First-principles data

LiFe6SiGe3 [R3m, #160] by DFT-PBEsol → calculated band-gap energy 0.00 eV
Nb2SbO7F [Amm2] by DFT-PBE → cell volume per atom 12.5 Å3/atom
3R-tungsten disulfide, 2D sheet, 2 layers by rev-vdW-DF2 → cleavage energy Ecl 0.38 J m-2
AlBN2, 2D sheet by DFT (LDA) → average in-plane Young's modulus of the sheet 154.5 N/m
IrCuAl4 [R-3m] by DFT (r2SCAN) (remark: doubtful: it includes the strain energy of another functional's geometry) → heat of formation -0.50 eV atom⁻¹
PAsO4 [Pnma, #62], 2D sheet, 2 layers by DFT (LDA) → calculated Eg^dir 4.174 eV
intermetallic TaW2(001) surface [Fmmm, #69], 6.8 Å film by DFT (r2SCAN) → DOS near EF (about ±0.2 eV) 0.846 states/eV per atom
rutile titanium dioxide(100) surface [P4_2/mnm, #136], 4.6 Å film by DFT (r2SCAN) → ionization energy 8.40 eV; vs lab value: TiO2 (P42/mnm): ionisation energy = 8.2 eV ((110) face)
hafnium zirconium carbide (Hf2ZrC3) [P-3m1, #164], (10-10) facet, 11.4 Å film by WC → vacuum work function 3.53 eV
GeSi5 [P-3m1], Bi substituting for Ge, 1 in 8 by DFT (r2SCAN) (remark: doubtful: it includes the strain energy of another functional's geometry) → substitutional energy 1.93 eV
zinc silicon nitride(11-20) surface [R-3m, #166], 4.3 Å film by revPBE+D3(BJ) (remark: doubtful: the cell's symmetry or starting geometry may have kept it from a lower structure) → vacuum work function 4.10 eV
lanthanum yttrium gallium oxide (LaYGa2O6) [I-42m, #121] by MACE-MPA-0 (machine-learned potential) → ω_max(Γ) of the simulation cell 697.6 cm-1
zirconium cobalt hydride [Cmcm, #63] by DFT (LDA) → DOS near EF (about ±0.4 eV) 0.457 states/eV per atom
wurtzite indium antimonide(10-10) surface, 11.9 Å film by hybrid DFT (HSE06) → electron affinity (EA) 3.76 eV; vs lab value: InSb (F-43m): electron affinity = 4.59 eV
octalithium plumbate [R-3, #148] by TPSS → calculated maximum bandgap in the neighbourhood of the Fermi energy 2.699 eV, calculated E_LUMO − E_HOMO 2.699 eV
hafnium zirconium nitride (HfZr2N3) [P-3m1, #164], Nb dopant on a Zr site, 1 in 8 by DFT (r2SCAN) → DOS near EF (about ±0.4 eV) 0.328 states/eV per atom
Ga6N5As [P3m1, #156], neutral N monovacancy (site 2 of 5), 36-atom cell, from the pure elements by MACE-MPA-0 (machine-learned potential) → formation enthalpy 1.85 eV
CdI2-type GeI2 [P-3m1], sheet, 1 layer by DFT (LDA) → calculated band-gap energy 2.10 eV; vs lab value: bulk GeI2 (P-3m1): band gap = 2.59 eV (optical measurement)
rhombohedral BiI3 [R-3], sheet, 1 layer by PBE0@PBE (remark: doubtful: the k-points may have missed a band edge, or a crossing of bands) → calculated band-gap energy 3.98 eV; vs lab value: BiI3 (6-layer polytype, R-3): band gap = 2.8 eV (film, 1 layer, scanning tunnelling spectroscopy)
InSbTe3 [R3m, #160], 2D sheet, 3 layers by PBE+D3(BJ) (remark: doubtful) → vacuum work function 5.12 eV
iron cobalt boride (FeCoB) [Fmmm, #69], (110) facet, 7.1 Å film by DFT-PBEsol (remark: doubtful) → DOS near EF (about ±0.2 eV) 0.765 states/eV per atom
germanium dioxide, thin (001)-oriented layer, about 7 Å thick by DFT (r2SCAN) → electron affinity (EA) 6.27 eV
In [Im-3m], (110) surface, 13.1 Å film by DFT-PBEsol → calculated band-gap energy 0.00 eV; vs lab value: bulk In (I4/mmm): band gap = 0 eV (a metal, no gap)
Ti3CN2 [P-3m1] by PET-MAD-S 1.6 (machine-learned potential) → VRH shear modulus G 165.9 GPa, isotropic Young's modulus in the Voigt–Reuss–Hill (VRH) scheme 408.1 GPa, C11 466.3 GPa, C12 139.7 GPa, C13 155.4 GPa, C33 433.5 GPa
TiSnS2Te2 [P3m1, #156], Sb dopant on a Sn site, 1 in 4 by r²SCAN+D3(BJ) → lattice parameter a 3.737 Å, unit-cell parameter c 12.77 Å, average bond length at the dopant site (3 nearest neighbors) 2.711 Å, change in cell volume per atom 0.220 %
intermetallic Zr2PtCu(110) surface [P4/mmm, #123], 4.7 Å film by EAM (force field) → surface energy γ 1.86 J m-2
platinum diantimonide [P-3m1, #164] by DFT-PBE → DOS near EF (about ±0.2 eV) 0.584 states/eV per atom, mean Fermi velocity ⟨vF⟩ 8.628 10⁵ m/s
Mg2Zn2SnSiO8 [Imm2] by MACE-MPA-0 (machine-learned potential) → VRH shear modulus G 57.58 GPa, isotropic Young's modulus in the Voigt–Reuss–Hill (VRH) scheme 153.7 GPa, ω_max(Γ) of the simulation cell 727.8 cm-1, energy relative to the composition-weighted average of MgZnSnO4 and MgZnSiO4 in their Imma forms 19.78 meV per atom
zinc blende indium phosphide(110) surface [F-43m, #216], 16.6 Å film by DFT-PBEsol → surface energy γ 0.69 J m-2; vs lab value: surface energy = 0.86 J/m² (single crystal, (110) face, indentation bend fracture)
tungsten phosphide(11-20) surface [P-6m2, #187], 6.4 Å film by DFT-PBEsol → nearest-neighbor distance averaged over all atoms 2.407 Å, z_max − z_min of the slab's atomic positions 5.184 Å, minimum atomic pair distance r_min 2.365 Å
intermetallic ZrCu2Cd(110) surface [Fm-3m, #225], 9.1 Å film by DFT-PBE → DOS near EF (about ±0.2 eV) 0.568 states/eV per atom
orthorhombic magnesium germanium nitride(100) surface, 11.0 Å film by DFT-PBEsol → ionization energy 4.89 eV